Calculated properties

Calculations on cubic PdSn₂ (Fm-3m, #225) with LDA yield a volume per atom of 21.8 Å3/atom. In experiments on PdSn2 (I41/acd), the volume is 21.37 Å³/atom (diffraction).
With PET-OMat-S (machine-learned potential), we obtain for delta-Pd₂Al₃ a volume per atom of 16.3 Å3/atom.